{"formula": "rhombohedral MgCd2ZnTe4", "sg": "R3m", "case": "-1.5% biaxial strain in the (0001) plane", "xc": "DFT-HSE06", "calculated band gap [eV]": 1.8}
{"formula": "hexagonal TiCr2AlC2", "sg": "P63/mmc", "case": "+2% uniaxial strain along [0001]", "xc": "DFT-HSE06", "calculated band gap [eV]": 0.0}
{"formula": "hcp Al", "sg": "P63/mmc", "case": "+1.6% uniaxial strain along [0001], other dimensions held", "experiment": "unstrained Al (phase not stated): band gap = 0 eV (a metal, no gap)", "xc": "HSE12s", "calculated band gap [eV]": 0.0}
{"formula": "SnIn6Te10", "sg": "R-3m", "xc": "HSE06+D3(BJ)", "calculated band gap [eV]": 0.0}
{"formula": "super-tetragonal BiFeO3", "case": "+1.5% uniaxial strain along [100]", "xc": "SCAN", "calculated band gap [eV]": 1.5}
{"formula": "monoclinic Ga4Al3InAs6Sb2", "sg": "Cm", "case": "+2.4% uniaxial strain along [100]", "xc": "DFT-HSE06", "calculated band gap [eV]": 0.9}
{"formula": "orthorhombic MgIn2O4", "sg": "Cmce", "xc": "DD-RSH-CAM", "calculated band gap [eV]": 3.1}
{"formula": "rhombohedral ZnAs2Te", "sg": "R3m", "xc": "HSE06+D3", "calculated band gap [eV]": 0.9}
{"formula": "tetragonal CsCd4N2As", "sg": "P4/mmm", "xc": "DFT-HSE06", "calculated band gap [eV]": 0.0}
{"formula": "orthorhombic LaPd4Zn", "sg": "Cmmm", "xc": "SCAN", "calculated band gap [eV]": 0.0}
{"formula": "HfPt2NiGe2", "sg": "P-4m2", "xc": "DFT (LDA)", "calculated band gap [eV]": 0.0}
{"formula": "tetradymite-type Sb2SeTe2", "case": "+5.4% shear strain between [1-100] and [0001]", "experiment": "unstrained Sb2SeTe2 (R-3m): band gap = 0.34 eV (296 K, optical transmission)", "xc": "vdW-DF3-opt2", "calculated band gap [eV]": 0.0}
{"formula": "orthorhombic CsHg2TlTe4", "sg": "I222", "xc": "DFT-PBEsol", "calculated band gap [eV]": 0.9}
{"formula": "monoclinic Y2C3N6", "sg": "C2/m", "case": "+2% uniaxial strain along [010]", "xc": "MS2", "calculated band gap [eV]": 2.8}
{"formula": "orthorhombic Al5Sb3Se3", "sg": "Pmm2", "case": "+2.4% uniaxial strain along [010]", "xc": "DFT-HSE06", "calculated band gap [eV]": 1.5}
{"formula": "tetragonal Ta2Ag3", "sg": "I4/mmm", "case": "on the lattice of Ta2Cu3", "xc": "DFT-PBEsol", "calculated band gap [eV]": 0.0}
{"formula": "hexagonal BaSi2", "sg": "P6/mmm", "experiment": "BaSi2 (Pnma): band gap = 1.24 eV (diffuse reflectance)", "xc": "WC", "calculated band gap [eV]": 0.0}
{"formula": "Ag7Ge", "sg": "Fm-3m", "xc": "DFT-HSE06", "calculated band gap [eV]": 0.0}
{"formula": "C14H14N4O4", "sg": "P-1", "case": "at 2 GPa", "xc": "HSE06+D3(BJ)", "calculated band gap [eV]": 3.1}
{"formula": "tetragonal BaC4O4", "sg": "I41/amd", "xc": "PBE0", "calculated band gap [eV]": 6.4}
{"formula": "TiTaCo5Pt", "sg": "Pmm2", "xc": "DFT-HSE06", "calculated band gap [eV]": 0.0}
{"formula": "tetragonal BeCu2GeS4", "sg": "I-4", "case": "-0.5% biaxial strain in the (001) plane", "xc": "HSE12s", "calculated band gap [eV]": 2.6}
{"formula": "rhombohedral Mg3Hg4Se2Te5", "sg": "R3m", "case": "at 2 GPa", "xc": "DFT-HSE06", "calculated band gap [eV]": 0.7}
{"formula": "triclinic IBrCl2", "sg": "P-1", "xc": "MVS", "calculated band gap [eV]": 2.0}
{"formula": "tetragonal NiZnC4N4", "sg": "P42/mcm", "case": "at 3 GPa", "xc": "r²SCAN0", "calculated band gap [eV]": 6.1}
{"formula": "monoclinic Cs2AlGaS4", "sg": "C2", "xc": "DFT-HSE06", "calculated band gap [eV]": 4.3}
{"formula": "orthorhombic BiP", "sg": "Pnma", "case": "at 0.5 GPa", "xc": "HSE12s", "calculated band gap [eV]": 0.0}
{"formula": "orthorhombic Sn2STe", "sg": "Amm2", "xc": "r²SCAN+rVV10", "calculated band gap [eV]": 0.2}
{"formula": "cubic Sc4NO3", "sg": "Pm-3m", "xc": "DFT-HSE06", "calculated band gap [eV]": 0.0}
{"formula": "21R-SiC", "case": "+4.5% shear strain between [1-100] and [11-20]", "experiment": "unstrained SiC (21R, R3m): band gap = 2.86 eV (exciton energy gap, at 4.2 or 6 K)", "xc": "DFT-HSE06", "calculated band gap [eV]": 2.3}
{"formula": "monoclinic BaWAs3", "sg": "C2/m", "xc": "rMS-RPBEl", "calculated band gap [eV]": 0.0}
{"formula": "monoclinic MnO", "sg": "Cm", "experiment": "MnO (Fm-3m): band gap = 3.9 eV", "xc": "B1WC", "calculated band gap [eV]": 1.6}